{"compound": "AlCo", "space_group": "R-3m, no. 166", "system": "ordered variant in C2/m", "method": "optB88-vdW", "density of states within about 0.4 eV of the Fermi level [states/eV per atom]": 0.934, "spin polarisation near the Fermi level [%]": -29.23, "largest spin moment on one atom [μB]": 0.637}
{"compound": "NbKO3", "space_group": "Pm-3m, no. 221", "method": "DFT-PBE", "remark": "without LO-TO splitting", "top optical phonon [cm-1]": 466, "experiment": "highest zone-centre phonon 826 cm⁻¹ (cubic, 710 K, LO3 mode, IR reflectance)"}
{"compound": "InScY2N4", "space_group": "P2/m, no. 10", "system": "(010) in-plane biaxial strain of -1.5%, no out-of-plane cell relaxation", "method": "DFT-PBEsol", "remark": "doubtful", "static permittivity": 55.1}
{"compound": "TaZrHf6N8", "space_group": "Fmm2, no. 42", "system": "(100)-plane biaxial strain: +1%", "method": "MACE-MPA-0 (machine-learned potential)", "energy relative to the unstrained cell [meV/atom]": 3.887, "mean in-plane stress, positive in tension [GPa]": 5.280}
{"compound": "PbAl2HfO6", "space_group": "Imm2", "method": "DFT-PBE", "energy of formation [eV/atom]": -2.61}
{"compound": "TaTiTe4", "space_group": "P-3m1, no. 164", "system": "-1.5% strain applied along the [11-20] axis", "method": "DFT (LDA)", "density of states within about 0.2 eV of the Fermi level [states/eV per atom]": 0.590, "energy relative to the unstrained cell [meV/atom]": 1.809, "uniaxial stress, positive in tension [GPa]": -1.556}
{"compound": "Cd4S3Se", "space_group": "P3m1, no. 156", "system": "(0001)-plane biaxial strain: -1.5%", "method": "PBE+D3(BJ)", "mean electron mass [m_e]": 0.11}
{"compound": "Al2Ga3In3N8", "space_group": "Cm, no. 8", "system": "(100)-plane biaxial strain: -1.5%", "method": "PET-MAD-S 1.6 (machine-learned potential)", "energy relative to the unstrained cell [meV/atom]": 6.408, "mean in-plane stress, positive in tension [GPa]": -5.624}
{"compound": "InBiO3", "space_group": "Pnma, no. 62", "system": "(001)-plane biaxial strain: +3%", "method": "DFT-PBE", "energy relative to the unstrained cell [meV/atom]": 14.65, "mean in-plane stress, positive in tension [GPa]": 5.445}
{"compound": "monoclinic NaOH", "system": "(001)-plane biaxial strain: +1%", "method": "PET-MAD-S 1.6 (machine-learned potential)", "volume [Å³/atom]": 10.3, "experiment": "unstrained NaOH (P21/m): volume 10.98 Å³/atom (diffraction)"}
{"compound": "Ge2SSe", "space_group": "P4/mmm", "method": "DFT-PBE", "shear modulus (Hill average) [GPa]": 46.07, "Young's modulus (Hill average) [GPa]": 110.4, "elastic constant C11 [GPa]": 119.4, "elastic constant C12 [GPa]": 54.38, "elastic constant C13 [GPa]": 9.23, "elastic constant C33 [GPa]": 163.2}
{"compound": "Fe9CoPd2", "space_group": "P4/mmm", "system": "+0.75% biaxial strain in the (001) plane", "method": "PET-OMat-S (machine-learned potential)", "energy relative to the unstrained cell [meV/atom]": 0.389, "mean in-plane stress, positive in tension [GPa]": 0.664}
{"compound": "Al3InPAs3", "space_group": "R3m, no. 160", "method": "DFT-PBE", "hole mass (harmonic mean over directions) [m_e]": 0.268}
{"compound": "Li4Ag3KS4", "space_group": "P-43m, no. 215", "method": "DFT-PBE", "birefringence (extraordinary less ordinary index)": 0.000}
{"compound": "ReWS2Se2", "space_group": "P-6m2, no. 187", "method": "PBE+D3(BJ)", "density of states within about 0.2 eV of the Fermi level [states/eV per atom]": 0.371}
{"compound": "KSr2AsI2", "space_group": "P-6m2", "method": "DFT-PBEsol", "remark": "doubtful", "static permittivity": 10.1}
{"compound": "SnSi2O6", "space_group": "C2", "method": "DFT-PBEsol", "lattice constant a [Å]": 9.202, "lattice constant b [Å]": 4.869, "lattice constant c [Å]": 5.686, "density [g/cm³]": 3.532, "mean distance to the nearest neighbour [Å]": 1.662, "β of the conventional cell [°]": 90.72}
{"compound": "Zr2SrBaO6", "space_group": "P4/mmm, no. 123", "method": "DFT (LDA)", "remark": "doubtful", "hole mass (harmonic mean over directions) [m_e]": 1.185}
{"compound": "Zn3HgTe4", "space_group": "P3m1, no. 156", "method": "DFT-PBEsol", "elastic Debye temperature [K]": 191.6}
{"compound": "MnSiN2", "space_group": "Pna21, no. 33", "system": "(010)-plane biaxial strain: +1%", "method": "PET-OMat-S (machine-learned potential)", "energy relative to the unstrained cell [meV/atom]": 2.069, "mean in-plane stress, positive in tension [GPa]": 3.041}
{"compound": "SiO2", "space_group": "I41/amd", "system": "at 8 GPa", "method": "DFT-PBE", "remark": "doubtful: it includes the strain energy of another functional's geometry", "enthalpy relative to the Ibam structure [meV/atom]": -345.6}
{"compound": "rutile GeO2", "method": "GW (G0W0 from PBE)", "computed smallest direct gap [eV]": 3.124, "experiment": "band gap 4.68 eV (rutile)"}
{"compound": "TiSiS4", "space_group": "P-4m2, no. 115", "method": "DFT (LDA)", "mean electron mass [m_e]": 1.11}
{"compound": "V2NbMoO8", "space_group": "Cmmm", "system": "+2% biaxial strain in the (100) plane, other dimensions held", "method": "DFT-PBE", "mean distance to the nearest neighbour [Å]": 2.002, "shortest distance from O to its first shell of neighbours [Å]": 1.970, "longest distance from O to its first shell of neighbours [Å]": 2.050}
{"compound": "NbTa2Hf3C6", "space_group": "C2/m, no. 12", "system": "(001)-plane biaxial strain: -2%", "method": "DFT-PBE", "lattice constant a [Å]": 16.39, "lattice constant b [Å]": 3.151, "lattice constant c [Å]": 5.645, "density [g/cm³]": 12.78, "mean distance to the nearest neighbour [Å]": 2.240, "shortest distance from Hf to its first shell of neighbours [Å]": 2.276}
{"compound": "Sn3Ag5Ni4", "space_group": "P3m1, no. 156", "method": "PW91", "remark": "doubtful: the average over energy may be far from the value at the Fermi level itself, and can even change the other way", "density of states within about 0.4 eV of the Fermi level [states/eV per atom]": 0.523}
{"compound": "Ni3PtSi4", "space_group": "P21, no. 4", "system": "+4.5% strain applied along the [001] axis", "method": "MACE-MPA-0 (machine-learned potential)", "volume [Å³/atom]": 13.1}
{"compound": "AlGa5InSb7", "space_group": "R3m, no. 160", "system": "(10-10)-plane biaxial strain: +0.8%", "method": "DFT-PBE", "lattice constant c [Å]": 76.76, "density [g/cm³]": 5.091, "mean distance to the nearest neighbour [Å]": 2.714, "shortest distance from In to its first shell of neighbours [Å]": 2.802, "longest distance from In to its first shell of neighbours [Å]": 2.872, "strain normal to the (10-10) plane [%]": -0.490}
{"compound": "Cu2NiCoTi4", "space_group": "P4mm, no. 99", "system": "(110)-plane biaxial strain: +3.6%", "method": "DFT-r2SCAN", "density of states within about 0.2 eV of the Fermi level [states/eV per atom]": 0.761, "spin polarisation near the Fermi level [%]": -16.46, "largest spin moment on one atom [μB]": 1.573}
{"compound": "Pb2HfTiO6", "space_group": "Pmm2", "method": "DFT-PBE", "volume [Å³/atom]": 13.8}
{"compound": "Ge5Si3", "space_group": "P3m1", "method": "Tersoff (force field)", "remark": "without LO-TO splitting", "top optical phonon [cm-1]": 437}
{"compound": "Mo2SSe3", "space_group": "P3m1, no. 156", "method": "HSE06@PBE", "computed smallest direct gap [eV]": 1.743}